DFT results

Q: What does DFT (PBEsol) give for Ga2AlAs3 (Imm2) ((001) plane strained biaxially by +4.5%, remaining dimensions unchanged) (remark: without LO-TO splitting)?
A: The top zone-centre optical mode is 316 cm^-1.

Q: What does DFT (PBEsol) give for Ag2ZnSnTe4 (Aem2)?
A: The mass per unit volume is 6.022 g/cc, the average nearest-neighbour interatomic distance is 2.663 Å, the unit-cell parameter a is 8.931 Å, the unit-cell edge length b is 9.013 Å and the c-axis lattice parameter is 12.47 Å.

Q: What does vdW-DF-C09 give for In4Te2SeS (P3m1) ((0001) plane strained biaxially by +1.5%, remaining dimensions unchanged) (remark: doubtful: the gap is so narrow that the bands may be crossed or inverted)?
A: The theoretical E_gap is 0.06 eV.

Q: What does r2SCAN meta-GGA give for MnO2 (Fm-3m)?
A: The theoretical E_gap is 0.00 eV.
Experimentally, MnO2 (P42/mnm) has a band gap of 0.26 eV (powder).

Task: estimate the rigid-ion Morse (force field) result for Ba2TiSnO6 (P4/mmm) (-1.2% axial strain in the [001] direction).
Answer: ΔE vs. the undeformed cell 1.133 meV/atom and uniaxial stress (tension positive) -2.286 GPa

Task: estimate the DFT (PBEsol) result for Pt2Si (P63/mmc) (at 6 GPa).
Answer: volume per atom 14.2 A^3/atom
Experiment gives Pt2Si (I4/mmm) at ambient pressure a volume of 15.49 Å³/atom (diffraction).

Task: estimate the DFT (PBEsol) result for Ag2CuAl (Pmm2) (remark: without LO-TO splitting).
Answer: top zone-centre optical mode 272 cm^-1

Task: estimate the DFT (PBEsol) result for CsSb4F13 (I-4).
Answer: mass per unit volume 4.695 g/cc, average nearest-neighbour interatomic distance 2.058 Å, c-axis lattice parameter 6.729 Å and Sb-site bond length averaged over the 3 nearest neighbours 1.983 Å

Task: estimate the PBE+D3(BJ) result for VHfSSe3 (P3m1) (no spin).
Answer: N(E) within ~0.4 eV of EF 0.502 states/eV per atom and ΔE with respect to the FM-initialized state 81.97 meV per V atom

Task: estimate the DFT (PBE) result for TiMoCoAu (P4mm) (-1.6% (001) biaxial strain).
Answer: unit-cell parameter a 3.116 Å, c-axis lattice parameter 6.119 Å, mass per unit volume 11.17 g/cc, average nearest-neighbour interatomic distance 2.614 Å, minimum first-shell distance around Au 2.735 Å and maximum distance from Au to its first-shell neighbors 3.269 Å

Task: estimate the DFT (PBE) result for Sc2PbTe4 (Pnma).
Answer: mass per unit volume 6.148 g/cc, average nearest-neighbour interatomic distance 2.958 Å, unit-cell parameter a 13.46 Å, unit-cell edge length b 4.218 Å, c-axis lattice parameter 15.37 Å and Te-site bond length averaged over the 3 nearest neighbours 2.946 Å

Q: What does DFT (PBE) give for AuAsP2S7 (C2)?
A: The average electron effective mass is 0.48 m0.

Task: estimate the PBE+D3(BJ) result for Zn3P2 (Pn-3m).
Answer: formation energy from the elements 0.03 eV per atom
In experiments on Zn3P2 (tetragonal, P42/nmc), the formation enthalpy is -39.5 kcal/mol (298 K, from red phosphorus).

Q: What does PBE0 give for hexagonal neodymium orthophosphate?
A: The magnetization M is 0.50 μB per atom.

Task: estimate the DFT (PBE) result for hafnium dioxide (HfO2) (Pbcn).
Answer: theoretical E_gap 4.76 eV
Measurements on HfO2 (amorphous) find a band gap of 5.7 eV (electron energy loss spectroscopy).

Task: estimate the DFT (PBEsol) result for Ta2Nb3N5 (P-6m2) (-1.2% (0001) biaxial strain).
Answer: unit-cell parameter a 2.896 Å, c-axis lattice parameter 14.38 Å, mass per unit volume 11.30 g/cc, average nearest-neighbour interatomic distance 2.202 Å, minimum first-shell distance around Ta 2.201 Å and maximum distance from Ta to its first-shell neighbors 2.208 Å

Task: estimate the HSE06 hybrid DFT result for a two-dimensional crystal of tungsten disulphide (WS2).
Answer: theoretical E_gap 2.47 eV

Task: estimate the DFT (PBEsol) result for ZrS2 (P21/c) (+1.6% biaxial strain in the (010) plane).
Answer: theoretical E_gap 0.65 eV
Experimentally, unstrained ZrS2 (phase not stated) has a band gap of 1.68 eV (single crystal, 298 K, indirect, E perpendicular to c, optical transmission).

Task: estimate the HSE06 hybrid DFT result for KMnP2S7 (C2).
Answer: magnetization M 0.36 μB per atom

Task: estimate the r2SCAN meta-GGA result for Sc2InN3 (P-3m1) (-2% (10-10) biaxial strain) (remark: without LO-TO splitting).
Answer: top zone-centre optical mode 671 cm^-1

Task: estimate the PBEsol+SOC result for CuGaAl (Fmmm).
Answer: theoretical E_gap 0.00 eV

Task: estimate the DFT (PBE) result for copper antimony ditelluride (CuSbTe2) (R3m) (pressure: 4 GPa).
Answer: mass per unit volume 7.467 g/cc, average nearest-neighbour interatomic distance 2.778 Å, minimum first-shell distance around Cu 2.653 Å, maximum distance from Cu to its first-shell neighbors 2.786 Å and volumetric strain -24.84 %

Q: What does HSE06 hybrid DFT give for ScTaO4 (P-4m2)?
A: The theoretical E_gap is 4.08 eV.

Task: estimate the HSE06 hybrid DFT result for a sheet of Sn6MgZnO8 (+2% biaxial strain in its plane).
Answer: theoretical E_gap 3.46 eV

Task: estimate the r2SCAN meta-GGA result for In3GaAl2P6 (P3m1).
Answer: average electron effective mass 0.17 m0

Task: estimate the vdW-DF-C09 result for GaB3N3Sb (Pmm2).
Answer: theoretical E_gap 0.00 eV

Q: What does HSE06 hybrid DFT give for MgSnSiO5 (Amm2) (+2.4% uniaxial strain along [001], other dimensions held)?
A: The theoretical Eg (direct) is 4.121 eV.

Task: estimate the DFT (PBEsol) result for Sn3Bi2 (Pn-3m) (pressure: 2 GPa).
Answer: volume per atom 35.7 A^3/atom

Q: What does DFT (PBEsol) give for Hf2CN (C2/m) (-3% axial strain in the [100] direction)?
A: The N(E) within ~0.4 eV of EF is 0.202 states/eV per atom, the ΔE vs. the undeformed cell is 15.50 meV/atom and the uniaxial stress (tension positive) is -13.48 GPa.

Q: What does r2SCAN meta-GGA give for InAlSb2 (P3m1) (+1% axial strain in the [11-20] direction) (remark: without LO-TO splitting)?
A: The top zone-centre optical mode is 308 cm^-1.

Q: What does DFT (PBEsol) give for HfTiN2 (P4/mmm)?
A: The formation energy from the elements is -1.94 eV per atom.

Task: estimate the DFT (PBEsol) result for TlLuS2 (R-3m).
Answer: unit-cell parameter a 3.871 Å, c-axis lattice parameter 22.16 Å, mass per unit volume 7.682 g/cc, average nearest-neighbour interatomic distance 2.793 Å, minimum first-shell distance around Lu 2.672 Å and maximum distance from Lu to its first-shell neighbors 2.672 Å
Measurements on TlLuS2 (R-3m) find a = 3.98, c = 22.59 Å (alpha-NaFeO2 type).